First-principles data

Ti2NbTaN4 (space group Cmmm) was studied in PBEsol, where its theoretical bandgap equals 0.00 eV. WVSi$_{4}$ (space group Cmmm) was studied in PBE (remark: doubtful: it includes the strain energy of another functional's geometry), where its heat of formation equals -0.40 eV atom⁻¹. LaSi2Ge2 (space group P-3m1) was studied in MACE-MPA-0 (machine-learned potential) (remark: without LO-TO splitting), where its highest Γ-point phonon frequency equals 271 1/cm. Within TASK, Cd$_{2}$CaSb$_{2}$ (space group P-3m1) is found to have a theoretical min. direct gap of 1.010 eV. Zn$_{2}$SrAs$_{2}$ (space group P-3m1) was studied in PBEsol, where its theoretical min. direct gap equals 0.306 eV. LiGa (space group Fd-3m) was studied in PBEsol, where its heat of formation equals -0.34 eV atom⁻¹. Experiment gives it a formation enthalpy of -0.36 eV per atom (by direct reaction calorimetry). Within r²SCAN, fluorite CdF2 (space group Fm-3m) (+1.6% biaxial strain in the (001) plane) is found to have a theoretical min. direct gap of 4.152 eV. Measurements on unstrained CdF2 (Fm-3m) find a smallest direct gap of 8.4 eV. Within PBE, pyrite ferrous disulfide (space group Pa-3) (under 5 GPa pressure) (remark: doubtful) is found to have a directionally averaged hole effective mass (harmonic mean) of 3.084 mₑ.